Simulation summary

Within HSE06 hybrid DFT, Mg₃Ti₅BiO₁₅ (P1, #1) (dopants on nearby sites) is found to have an a of 7.096 Å, a unit cell dimension b of 9.265 Å, a lattice parameter c of 9.346 Å and a shortest Bi–Bi distance of 3.166 Å. Si_Bi in anti-K2NiF4-type Ca₄Bi₂O (sublattice concentration 1/10) was studied in r2SCAN meta-GGA, where its a equals 4.708 Å, its lattice parameter c equals 16.51 Å, its ⟨d⟩ from the doped site to its 9 NNs equals 3.178 Å and its ΔV/V (per-atom volumes) equals -1.133 %. Within HSE06 hybrid DFT, Ru substituting for Ge in post-perovskite MgGeO3 (Cmcm) (1 in 6) is found to have an a of 2.834 Å, a unit cell dimension b of 9.338 Å, a lattice parameter c of 6.969 Å, a ⟨d⟩ from the doped site to its 6 NNs of 1.976 Å and a ΔV/V (per-atom volumes) of 1.682 %. Ca₂CrPO₇ (Cm, #8) was studied in r2SCAN meta-GGA, where its a equals 7.052 Å, its unit cell dimension b equals 9.157 Å and its lattice parameter c equals 4.785 Å. Within r2SCAN meta-GGA, TaNb₄C₅ (R3̄m, #166) is found to have an a of 3.166 Å and a lattice parameter c of 38.78 Å. Within HSE06 hybrid DFT, Pb₄SnSe₂Te₃ (Imm2, #44) is found to have an a of 4.477 Å, a unit cell dimension b of 6.383 Å, a lattice parameter c of 22.46 Å, a theoretical density of 7.700 g/cm^3, a ⟨d_NN⟩ of 3.113 Å and a shortest interatomic distance d_min of 3.013 Å. InZnBr₃ (P1, #1) was studied in DFT (PBEsol), where its a equals 6.479 Å, its unit cell dimension b equals 6.601 Å and its lattice parameter c equals 8.336 Å. Hg_Ga (site 2 of 4) in Ga₄Al₄TeSe₇ (P3m1, #156) (sublattice concentration 1/16) was studied in r2SCAN+D3(BJ), where its a equals 3.803 Å, its lattice parameter c equals 32.35 Å, its ⟨d⟩ from the doped site to its 4 NNs equals 2.624 Å and its ΔV/V (per-atom volumes) equals -0.365 %. Within r2SCAN meta-GGA, Pt_Au (12-fold site) in Au₆Ag (P4/mmm, #123) (sublattice concentration 1/24) is found to have an a of 4.016 Å, a lattice parameter c of 8.129 Å, a ⟨d⟩ from the doped site to its 12 NNs of 2.878 Å and a ΔV/V (per-atom volumes) of -0.441 %. Within r2SCAN meta-GGA, orthorhombic LaInO₃ (Pnma, #62) is found to have an a of 5.950 Å, a unit cell dimension b of 8.250 Å and a lattice parameter c of 5.735 Å. Experimentally, it has a = 5.94, b = 8.216, c = 5.723 Å (295 K, diffraction, on the paper's own axes). F_O in BaVO₂H (Pmmm, #47) (sublattice concentration 1/12) was studied in DFT (PBEsol) (remark: doubtful), where its a equals 3.973 Å, its unit cell dimension b equals 3.919 Å, its lattice parameter c equals 3.924 Å, its ⟨d⟩ from the doped site to its 2 NNs equals 2.143 Å and its ΔV/V (per-atom volumes) equals 1.266 %. Rh_Pt in Cu3Au-type VPt₃ (sublattice concentration 1/24) was studied in r2SCAN meta-GGA (remark: doubtful), where its a equals 3.893 Å, its ⟨d⟩ from the doped site to its 12 NNs equals 2.734 Å and its ΔV/V (per-atom volumes) equals -0.418 %. Within r2SCAN meta-GGA, C_N (site 4 of 4) in YSc₄GaN₆ (P2/m, #10) (sublattice concentration 1/12) is found to have an a of 5.586 Å, a unit cell dimension b of 3.215 Å, a lattice parameter c of 7.944 Å, a ⟨d⟩ from the doped site to its 6 NNs of 2.288 Å and a ΔV/V (per-atom volumes) of 1.225 %. K substituting for Ba (14-fold site) in Ba5Bi3 (P63/mcm) (1 in 20) was studied in r2SCAN meta-GGA, where its a equals 10.32 Å, its lattice parameter c equals 7.870 Å, its ⟨d⟩ from the doped site to its 14 NNs equals 3.999 Å and its ΔV/V (per-atom volumes) equals -0.372 %. Within r2SCAN meta-GGA, NaLaHf₂O₆ (Imm2, #44) is found to have an a of 5.768 Å, a unit cell dimension b of 8.045 Å and a lattice parameter c of 5.721 Å. Within r2SCAN meta-GGA, VS (Pnma) is found to have an a of 5.839 Å, a unit cell dimension b of 3.214 Å, a lattice parameter c of 5.760 Å, a theoretical density of 5.101 g/cm^3, a ⟨d_NN⟩ of 2.320 Å and a shortest interatomic distance d_min of 2.320 Å. Experimentally, VS (Pnma) has a = 5.854, b = 3.31, c = 5.825 Å (diffraction, on the paper's own axes). Experimentally, VS (phase not stated) has a density of 4.89 g/cm³.